Calculated properties

We ran DFT-PBEsol on molybdenum replacing titanium (MoTi) (site 1 of 3) in Ti₅Si (Cmmm) (1-in-30 replacement) and found that its near-Fermi-level density of states (DOS, window half-width ≈ 0.4 eV) is 1.264 states/eV per atom.

We ran DFT-HSE06 on the (100) surface of MgCd4Se5 (I-4) (4.8 Å film) and found that its calculated minimum vertical band gap is 2.596 eV.

When Sr₂Au₄AlSn₃ (P-4m2) is calculated with WC, the near-Fermi-level density of states (DOS, window half-width ≈ 0.4 eV) is 0.388 states/eV per atom.

When ScAg₅O₉ (P1) (middle impurity pair) is calculated with DFT-HSE06, the cell parameter a is 7.741 Å, the b-axis lattice constant is 7.691 Å, the length of lattice vector c is 8.254 Å and the minimum distance between the two scandium atoms is 3.306 Å.

We ran HSEsol on CaMnGe₂O₇ (C2) and found that its calculated max. energy gap near E_F is 2.737 eV, its calculated HOMO-LUMO energy gap ΔE_HL is 2.737 eV and its highest spin moment of any atom is 2.730 μ_B.

We ran DFT-PBEsol on Ag substituting for Mg in Sr2MgSO6 (Fm-3m) (1 in 4) (remark: doubtful) and found that its total spin magnetic moment of the cell is 0.097 μ_B and its highest spin moment of any atom is 0.045 μ_B.

When Ba₄AsBr₅(100) surface (Immm) (film 4.9 angstroms in thickness) is calculated with DFT-HSE06, the calculated band gap E_g is 2.3 eV.

When the (010) surface of CdTe (Pbca) (13.8 Å film) is calculated with DFT-PBEsol, the E_vac − E_CBM is 4.0 eV. As measured, CdTe (zinc blende, F-43m) has an electron affinity of 4.3 eV.

When AgAlSe₂(11-20) surface (P3m1) (film 5.6 angstroms in thickness) is calculated with HSEsol, the IP is 6.2 eV.

When a neutral phosphorus-on-platinum antisite (PPt) (site 3 of 3) in Pt₈In₂P (P4/mmm) (33-atom supercell, referenced to the pure elements) is calculated with DFT-r2SCAN, the formation energy E_f is 1.6 eV.

We ran DFT (LDA) on HfZrSeSTe₂ (C2/m) and found that its near-Fermi-level density of states (DOS, window half-width ≈ 0.4 eV) is 0.289 states/eV per atom.

We ran PET-OMat-S (machine-learned potential) on Na₂LaYS₄ (P2/m) and found that its isotropic shear modulus μ (Hill approximation) is 25.24 GPa, its Hill-averaged Young's modulus is 62.81 GPa, its Poisson's ratio (Voigt–Reuss–Hill average) is 0.244, its speed of sound (longitudinal, polycrystalline) is 4.669 km s⁻¹, its v_t (polycrystal) is 2.717 km s⁻¹ and its Debye temperature derived from elastic moduli is 309.4 K.

When a neutral aluminum-site vacancy (VAl) (site 5 of 5) in Mo₂NiAl₉ (P1) (36 atoms/cell) is calculated with DFT-HSE06 (remark: doubtful: the average over energy may be far from the value at the Fermi level itself, and can even change the other way), the near-Fermi-level density of states (DOS, window half-width ≈ 0.4 eV) is 0.386 states/eV per atom.

We ran DFT (LDA) on Mg₂Pd(101) surface (I4/mcm) (film 10.5 angstroms in thickness) and found that its near-Fermi-level density of states (DOS, window half-width ≈ 0.2 eV) is 0.439 states/eV per atom.

When the (100) surface of In4AlP3Sb2 (I-4m2) (6.4 Å film) is calculated with r2SCAN+D3(BJ)-ATM, the γ_surf is 0.8 J/m2.

We ran DFT (LDA) on the (100) surface of La2Ni2Ga (P4/mbm) (7.2 Å film) and found that its workfunction is 2.8 eV.

We ran mBEEF on Cd₂Zn₂S₃Se(11-20) surface (R3m) (film 10.0 angstroms in thickness) (remark: doubtful: it includes the strain energy of another functional's geometry) and found that its γ_surf is 0.3 J/m2.

When Sr₂MnGe₂O₇ melilite is calculated with r2SCAN+rVV10, the highest spin moment of any atom is 4.185 μ_B. Measurements on it find an ordered moment of 3.99 μB (for Mn, 2.5 K, neutron powder diffraction).

When Pu₂Ni₂In (P4/mbm) is calculated with DFT-PBEsol (remark: not the ground state), the net magnetization is 2.0 Bohr magnetons per atom.

When the (010) surface of InGaB2As4 (P1) (5.5 Å film) is calculated with DFT-HSE06, the calculated band gap E_g is 0.5 eV.

When phosphorus replacing arsenic (PAs) in Ta₄InC₂As (P-6m2) (1-in-4 replacement) is calculated with DFT-HSE06, the energy of substitution is -0.7 eV.

When Ti₂TaBi (P4/mmm) is calculated with DFT-PBEsol (remark: without LO-TO splitting), the ω_max(Γ) is 238 cm-1.

When selenium replacing boron (SeB) in WB (C2/c) (1-in-14 replacement) is calculated with DFT-HSE06, the near-Fermi-level density of states (DOS, window half-width ≈ 0.4 eV) is 0.293 states/eV per atom.

We ran DFT-HSE06 on Sr₂Au₆Ge₃ (P31m) and found that its near-Fermi-level density of states (DOS, window half-width ≈ 0.4 eV) is 0.347 states/eV per atom.